Computed values

Within r2SCAN+SOC, Ga-site Al in Ag1 Au5 Ga1 (space group P4/mmm, no. 123) (1 out of 4) is found to have a DOS near E$_{F}$ (about ±0.4 eV) of 0.281 states/eV per atom.
Pt-site Co in Ca1 In5 Pt1 (space group P4/mmm, no. 123) (1 out of 4) was studied in HSE06 hybrid DFT, where its DOS near E$_{F}$ (about ±0.4 eV) equals 0.291 states/eV per atom.
Sb-site Sn (4-fold site) in P1 Pd4 Sb3 Sr2 (space group P-4m2, no. 115) (1 out of 12) was studied in r2SCAN+SOC, where its DOS near E$_{F}$ (about ±0.4 eV) equals 0.469 states/eV per atom.
A neutral native O interstitial in Fe1 Nb1 O6 Pb2 (space group Amm2, no. 38) (30-site supercell) was studied in HSE06 hybrid DFT (remark: not the ground state; doubtful: the run may have ended in a false, metastable or unconverged electronic or spin state), where its DOS near E$_{F}$ (about ±0.4 eV) equals 0.180 states/eV per atom, its spin polarization near the Fermi level equals 21.23 %, its total spin moment per cell equals 13.44 μB and its largest single-site spin moment (m$_{max}$) equals 3.861 μB.
TaNiSi (space group Pnma) was studied in r2SCAN meta-GGA, where its DOS near E$_{F}$ (about ±0.4 eV) equals 0.538 states/eV per atom, its G$_{H}$ equals 107.6 GPa, its VRH-averaged elastic modulus E equals 280.5 GPa, its VRH Poisson's ratio equals 0.303, its longitudinal wave speed c$_{L}$ in a polycrystal equals 5.837 km/s and its transverse wave speed c$_{T}$ in a polycrystalline solid equals 3.101 km/s.
A neutral Cu-on-Si antisite defect in Ba3 Cu3 Si2 (space group R-3m, no. 166) (32-site supercell) was studied in GGA-PBEsol, where its DOS near E$_{F}$ (about ±0.4 eV) equals 0.471 states/eV per atom.
Mg-site Cd (14-fold site) in Mg4 Zn3 (space group P6/mmm, no. 191) (1 out of 24) was studied in r2SCAN meta-GGA, where its DOS near E$_{F}$ (about ±0.4 eV) equals 0.292 states/eV per atom.
Within GGA-PBEsol, a neutral Sn vacancy (site 2 of 4) in AuCu5Sn4Bi2 (space group P3m1) (36-atom cell) is found to have a DOS near E$_{F}$ (about ±0.4 eV) of 0.383 states/eV per atom.
Within r2SCAN meta-GGA, neutral C in an interstitial position in La3 N2 S1 (space group P-3m1, no. 164) (24-site supercell) is found to have a DOS near E$_{F}$ (about ±0.4 eV) of 0.223 states/eV per atom.
Within r2SCAN meta-GGA, a neutral Ti vacancy in TiTa5Pt2 (space group P-4m2) (32-atom cell) is found to have a DOS near E$_{F}$ (about ±0.4 eV) of 0.709 states/eV per atom.
A neutral missing Pt atom (next to 8 Pt and 4 Y) in Ga1 Pt6 Y1 (space group P4/mmm, no. 123) (32-site supercell) was studied in r2SCAN+SOC, where its DOS near E$_{F}$ (about ±0.4 eV) equals 0.593 states/eV per atom.
Mg2Ir2Ga (space group P4/mbm) was studied in vdW-DF-C09, where its DOS near E$_{F}$ (about ±0.4 eV) equals 0.230 states/eV per atom.
Within HSE06 hybrid DFT, Ca substituting for Y (17-fold site) in YSi3 (space group I4/mmm) (1 in 8) is found to have a DOS near E$_{F}$ (about ±0.4 eV) of 0.278 states/eV per atom.
Within HSE06 hybrid DFT, ZnV2O4 (space group I41/amd) is found to have a DOS near E$_{F}$ (about ±0.4 eV) of 0.000 states/eV per atom and a largest single-site spin moment (m$_{max}$) of 1.634 μB. Measurements on it find an ordered moment of 0.65 μB (for V, 1.8 K, neutron powder diffraction).
Within GGA-PBEsol, Ir3 Mg2 Zr1 (space group Cmmm, no. 65) is found to have a DOS near E$_{F}$ (about ±0.4 eV) of 0.289 states/eV per atom, a G$_{H}$ of 84.64 GPa, a VRH-averaged elastic modulus E of 218.8 GPa, a VRH Poisson's ratio of 0.293, a longitudinal wave speed c$_{L}$ in a polycrystal of 4.759 km/s and a transverse wave speed c$_{T}$ in a polycrystalline solid of 2.576 km/s.
Au substituting for Ag (site 3 of 3) in AgAl (space group P3m1) (16.7% Au) was studied in MGGAC, where its DOS near E$_{F}$ (about ±0.4 eV) equals 0.305 states/eV per atom.